Computed values

We ran r²SCAN+rVV10 on niccolite (NiAs) and found that its total magnetic moment per atom is 0.00 Bohr magnetons per atom.
When ZrScN (P3m1, #156) is calculated with DFT (r2SCAN), the total magnetic moment per atom is 0.08 Bohr magnetons per atom.
When OsAl2 (I4/mmm) is calculated with DFT (r2SCAN), the total magnetic moment per atom is 0.00 Bohr magnetons per atom.
We ran r²SCAN+rVV10 on NbAgSiS4 (P-1, #2) and found that its total magnetic moment per atom is 0.00 Bohr magnetons per atom.
We ran DFT (r2SCAN) on Fe6ZnGa2 (Fmmm) and found that its total magnetic moment per atom is 1.66 Bohr magnetons per atom.
We ran r²SCAN+U on Lu2NiO4 (Pnma) (remark: the magnetic order is undecided) and found that its total magnetic moment per atom is 0.29 Bohr magnetons per atom.
When SnCoF7 (P2_1/c, #14) is calculated with HSE06+D3, the total magnetic moment per atom is 0.00 Bohr magnetons per atom.
We ran DFT (r2SCAN) on Ti3Sr5Si16N28 (P-43m, #215) and found that its total magnetic moment per atom is 0.04 Bohr magnetons per atom.
We ran r²SCAN+rVV10 on In3AsS6 (P41212) and found that its total magnetic moment per atom is 0.00 Bohr magnetons per atom.
We ran DFT (r2SCAN) on Mo7C2 (P2_1/c, #14) and found that its total magnetic moment per atom is 0.00 Bohr magnetons per atom.
As measured, MnPtGe (P-62c) has a saturation moment per atom of 1.1 μB (powder, 1.8 K, SQUID magnetometry). When MnPtGe (Pnma) is calculated with DFT (r2SCAN), the total magnetic moment per atom is 0.00 Bohr magnetons per atom.
When NbPdS3 (Immm) is calculated with r²SCAN+rVV10, the total magnetic moment per atom is 0.00 Bohr magnetons per atom.
When Pd3Ge2O5 (P321) is calculated with DFT (r2SCAN), the total magnetic moment per atom is 0.00 Bohr magnetons per atom.
We ran BEEF-vdW on FeYSi (P4/nmm, #129) and found that its total magnetic moment per atom is 0.00 Bohr magnetons per atom.
We ran DFT (r2SCAN) on RuZnAg2O4 (P2_1/m, #11) and found that its total magnetic moment per atom is 0.00 Bohr magnetons per atom.
We ran r²SCAN+rVV10 on La2Te3 (Pnma, #62) and found that its total magnetic moment per atom is 0.00 Bohr magnetons per atom.
We ran DFT (r2SCAN) on MgB7 (Imma, #74) and found that its total magnetic moment per atom is 0.00 Bohr magnetons per atom.
We ran DFT (r2SCAN) on Cu2MoO6 (P2/c, #13) and found that its total magnetic moment per atom is 0.00 Bohr magnetons per atom.
When PtLa2O5 (C2/m, #12) is calculated with DFT (r2SCAN), the total magnetic moment per atom is 0.00 Bohr magnetons per atom.
When Ir2RuTi2SiO12 (Cmmm, #65) is calculated with r²SCAN+U, the total magnetic moment per atom is 0.00 Bohr magnetons per atom.
Experimentally, Fe4N (Pm-3m) has a saturation moment per atom of 1.772 μB (powder, magnetization). We ran DFT (r2SCAN) on antiperovskite Fe4N and found that its total magnetic moment per atom is 2.18 Bohr magnetons per atom.
We ran DFT (r2SCAN) on GaFe5Zn5GeS16 (P1, #1) (remark: the magnetic order is undecided) and found that its total magnetic moment per atom is 0.18 Bohr magnetons per atom.
We ran r²SCAN+rVV10 on Zr2SiSe6 (P-1, #2) and found that its total magnetic moment per atom is 0.00 Bohr magnetons per atom.
We ran DFT (r2SCAN) on Hf3O5 (P21) and found that its total magnetic moment per atom is 0.00 Bohr magnetons per atom.
We ran DFT (r2SCAN) on Ca3Fe2B4C4AsP (Aea2) and found that its total magnetic moment per atom is 0.00 Bohr magnetons per atom.
When Sn2WTi (P-3m1, #164) is calculated with DFT (r2SCAN), the total magnetic moment per atom is 0.06 Bohr magnetons per atom.
We ran r²SCAN+rVV10 on ReHgO3 (P4/nmm, #129) and found that its total magnetic moment per atom is 0.00 Bohr magnetons per atom.
We ran SCAN on CsSi (I41/acd) and found that its total magnetic moment per atom is 0.00 Bohr magnetons per atom.
When Zn2CoF6 (R-3m) is calculated with r²SCAN+U (remark: the magnetic order is undecided), the total magnetic moment per atom is 0.33 Bohr magnetons per atom.
When Ag2LiF6 (P321, #150) is calculated with DFT (r2SCAN), the total magnetic moment per atom is 0.00 Bohr magnetons per atom.
When Mg6Ni3Fe2O12 (P-3m1) is calculated with r²SCAN+U (remark: the magnetic order is undecided), the total magnetic moment per atom is 0.12 Bohr magnetons per atom.
We ran DFT (r2SCAN) on Ir4Fe3TaSb4 (P-43m, #215) and found that its total magnetic moment per atom is 0.00 Bohr magnetons per atom.